Calculated properties

compound & space group & system & method & remark & electron affinity χ [eV] & measured \\
\hline
ferroelectric lithium tantalate (11-20) surface & R3c, No. 161 & 10.3 Å thick film & DFT-PBEsol & - & 3.4 & - \\
Hf$_2$ZrS$_6$ & - & freestanding sheet & DFT (LDA) & - & 5.5 & - \\
ordered MgSe$_{0.4}$Te$_{0.6}$ (100) surface & C2/m, No. 12 & 4.6 Å thick film & rSCAN & - & 3.7 & - \\
gallium(III) sulfide (Ga$_2$S$_3$) & Imm2, No. 44 & (100) surface, 12.6 Å thick film & DFT-r2SCAN & - & 4.0 & - \\
Cd$_2$ZnSeTe$_2$ (010) surface & Imm2, No. 44 & 8.8 Å thick film & DFT (LDA) & - & 4.4 & - \\
M'-yttrium tantalate (010) surface & - & 5.4 Å thick film & HSE06@PBE & - & 2.3 & - \\
ordered In$_{0.5}$Al$_{0.5}$P (11-20) surface & P3m1, No. 156 & 18.0 Å thick film & PW91 & - & 4.0 & - \\
ordered Mg$_{0.5}$Zn$_{0.5}$O (11-20) surface & P3m1, No. 156 & 4.9 Å thick film & DFT-r2SCAN & - & 3.1 & - \\
AlHfN$_2$F (11-20) surface & P-6m2, No. 187 & 6.6 Å thick film & optB88-vdW & - & 4.5 & - \\
CaSnF2I2 & P4mm & sheet, 1 layer & rev-vdW-DF2 & doubtful & 3.9 & - \\
Mg$_3$ICl$_5$ & P31m, No. 157 & freestanding sheet, 2-layer stack & DFT (LDA) & - & 2.5 & - \\
Hf$_2$ZrSe$_6$ & P-31m, No. 162 & freestanding sheet, 3-layer stack & PBE+D3(BJ) & - & 5.1 & - \\
Ga3As2P & I-4m2 & (100) surface, 6.0 Å film & DFT-PBE & - & 4.7 & - \\
Ba2SnO4 & I4/mmm & (001) surface, 13.4 Å film & DFT-PBE & - & 1.4 & - \\
molybdenum sulfide selenide (MoSeS) & P-3m1, No. 164 & freestanding sheet, 2-layer stack & PW91 & - & 4.5 & - \\
rock-salt calcium selenide (001) surface & - & 14.7 Å thick film & DFT-r2SCAN & - & 2.4 & CaSe (Fm-3m): electron affinity = 2.32 eV (temperature dependence of conductivity and thermionic emission) \\